First-principles data

Compound & Symmetry & System & Method & Result & observed \\
\hline
SiGe & R3m & - & MS1 & computed Eg^dir 1.398 eV & - \\
BeAg2SnSe4 & I-4 & - & GW (G0W0 from r²SCAN) & computed Eg^dir 1.409 eV & - \\
B3PAsSb & P3m1 & +0.8% uniaxial strain along [0001] & sX-LDA & computed Eg^dir 1.898 eV & - \\
Au2NaPSe4 & I222 & 1.5 GPa & HISS & computed Eg^dir 2.050 eV & - \\
Sr3Ti2SnO9 (strontium titanium tin oxide) & P-3m1 & - & r²SCAN+rVV10 & computed Eg^dir 3.105 eV & - \\
rock-salt PbSe & - & 2 GPa & r²SCANh+SOC & computed Eg^dir 0.160 eV & PbSe (rocksalt, Fm-3m) at ambient pressure: smallest direct gap 0.29 eV (300 K) \\
Al3BN4 & P-43m & 4.5 GPa & HSE & computed Eg^dir 4.662 eV & - \\
PSi & R-3m & - & HSE06+D3(BJ) & computed Eg^dir 2.748 eV & PSi (Cmc21): band gap 1.71 eV \\
AlSBr & Pmn21 & on the lattice of GaSBr & optB88-vdW & computed Eg^dir 2.743 eV & - \\
ScAgCr2O8 (scandium silver chromium oxide) & I-4m2 & 7.5 GPa & TASK & computed Eg^dir 0.552 eV & - \\
Mg3ZnS4 (magnesium zinc sulfide) & Cmmm & - & evGW@r²SCAN & computed Eg^dir 3.328 eV & - \\
Ag2BiGaS4 (silver bismuth gallium sulfide) & I-4 & - & RS-DDH+SOC & computed Eg^dir 1.910 eV & - \\
Mg2ZnO3 & Immm & - & GGA-PBEsol & computed Eg^dir 3.554 eV & - \\
rhombohedral BiFeO3 & R3c & -0.5% uniaxial strain along [0001] & DD-PBE0 & computed Eg^dir 2.051 eV; maximum local spin moment 3.887 μ_B & unstrained BiFeO3 (perovskite, R3c): ordered moment 3.7 μB (for Fe, neutron diffraction) \\
SSe2TeZn4 & P-4m2 & - & HISS+SOC & computed Eg^dir 2.284 eV; hole eff. mass (directional harmonic avg.) 0.321 m_e & - \\
gamma-P3N5 & Imm2 & - & AM05 & computed Eg^dir 3.281 eV & - \\
β-Ge3N4 & - & - & CAM-B3LYP & computed Eg^dir 6.970 eV & - \\
AlAsPTl & Cm & - & GGA-PBEsol & computed Eg^dir 0.189 eV & - \\
K2LiNaS4Zn2 & C222 & - & HISS & computed Eg^dir 3.789 eV & - \\
TiAs2S6 & R3 & +1.5% biaxial strain in the (0001) plane & HSE06+D3 & computed Eg^dir 2.390 eV; strain-induced change in total energy 2.315 meV atom⁻¹; ⟨σ∥⟩ (tension positive) 1.284 GPa & - \\
Cs2AuAs & Cmcm & at 4 GPa & TASK & computed Eg^dir 1.591 eV & - \\
ScAuO2 (scandium gold oxide) & R-3m & - & HSE & computed Eg^dir 3.015 eV & - \\
Na2CuAs (sodium copper arsenide) & Cmcm & -1% [001] uniaxial strain & HSE & computed Eg^dir 1.391 eV; strain-induced change in total energy 0.320 meV atom⁻¹; stress along the uniaxial loading direction (positive for tension) -0.490 GPa & - \\
Br2I3InK4 & C2/m & +3% [010] uniaxial strain & HLE16 & computed Eg^dir 3.898 eV & - \\